Simulation summary

Crystal & Symmetry & Case & Method & Remark & Volume [Å^3/atom] & expt. \\
\hline
monoclinic ordered ZrTe$_{0.75}$Se$_{0.25}$ & C2 & - & PBEsol & - & 22 & - \\
tetragonal GaIn$_{2}$Zr & I4/mmm & - & HSE06 & - & 21 & - \\
TiRhCu & C2/c & - & rMS-RPBEl & - & 14 & - \\
tetragonal GaNi$_{8}$ & I4/mmm & - & PBEsol & - & 11 & - \\
MnCu5 & Cmmm & - & r2SCAN+rVV10 & - & 12 & - \\
RbCdIrCl6 & P312 & - & LDA & - & 27 & - \\
tetragonal Cu$_{2}$Cr$_{3}$ & I4/mmm & under 4 GPa pressure & r2SCAN+rVV10 & doubtful & 12 & - \\
rhombohedral ordered IrSbTe$_{0.25}$Se$_{0.75}$ & R3 & - & r2SCAN & - & 21 & - \\
tetragonal ordered Sn$_{0.5}$Ge$_{0.5}$O$_{2}$ & I$\bar{4}$m2 & (001) biaxial strain, ε = -0.8% & SG4 & - & 12 & - \\
monoclinic AuKBaF$_{6}$ & C2 & - & r2SCAN & - & 19 & - \\
tetragonal ordered Mg$_{0.5}$Zn$_{0.5}$O & P4/nmm & -1.5% [100] uniaxial strain & PBEsol & - & 9 & - \\
monoclinic SiO$_{2}$ & Cc & (010) biaxial strain, ε = -0.8% & PBEsol & - & 15 & unstrained SiO2 (Cc): volume 14.74 Å³/atom (diffraction) \\
trigonal WNbSe$_{3}$Te & P3m1 & - & optB88-vdW & - & 23 & - \\
monoclinic ordered CdSiP$_{0.5}$Sb$_{0.5}$As & C2 & +1% [010] uniaxial strain & r2SCAN+D4+SOC & - & 24 & - \\
orthorhombic AlP & Cmc2$_{1}$ & - & LDA & - & 20 & - \\
orthorhombic Ca$_{3}$BrCl$_{5}$ & Amm2 & - & PBEsol & - & 24 & - \\
cubic barium hexafluorostannate & No. 225 & (001) in-plane biaxial strain of +1.6% & PET-MAD-S 1.6 (machine-learned potential) & - & 25 & - \\
trigonal ordered TiMoSe$_{2.5}$Te$_{1.5}$ & P3m1 & - & r2SCAN+rVV10 & - & 23 & - \\
CrB & Cmcm & - & r2SCAN & - & 8 & volume 8.55 Å³/atom (diffraction) \\
Mg2Zn3CdS2Se4 & P1 & -1.5% biaxial strain in the (100) plane & HSE06 & - & 23 & - \\
triclinic ZnAsSe$_{2}$S & P$\bar{1}$ & - & MACE-MPA-0+D3(BJ) (machine-learned potential) & - & 22 & - \\
orthorhombic ZrV$_{2}$N & Cmmm & - & rMS-RPBEl & - & 13 & - \\
tetragonal ordered Ge$_{0.5}$Si$_{0.5}$O$_{2}$ & I4$_{1}$md & - & r2SCAN & - & 9 & - \\
tetragonal InPd$_{2}$Pt & P4/mmm & - & PBEsol & - & 16 & - \\
monoclinic Cr$_{3}$VZr$_{4}$Ge$_{4}$ & C2/m & - & r2SCAN+rVV10 & doubtful: the cells may be in different spin or electronic states, so their differences needn't come from the stated change & 17 & - \\
trigonal Sn$_{2}$TiS$_{6}$ & P$\bar{3}$1m & - & rVV10 & - & 23 & - \\
Sc2PdAu & P4/mmm & - & PET-OMAD-S (machine-learned potential) & - & 18 & - \\
CdMgSSe & R3m & -0.75% biaxial strain in the (0001) plane & LDA & - & 24 & - \\
monoclinic Al$_{2}$S$_{3}$ & Cc & - & PET-OMat-S (machine-learned potential) & - & 22 & - \\
trigonal Ga$_{2}$SrH$_{2}$ & P$\bar{3}$m1 & - & r2SCAN-L & - & 16 & volume 15.71 Å³/atom (diffraction) \\
orthorhombic BP & Fmm2 & - & r2SCAN+rVV10 & - & 17 & BP (F-43m): volume 11.68 Å³/atom (diffraction) \\
monoclinic Cu$_{2}$Pd & C2/m & under 4 GPa pressure & HSE06 & - & 13 & - \\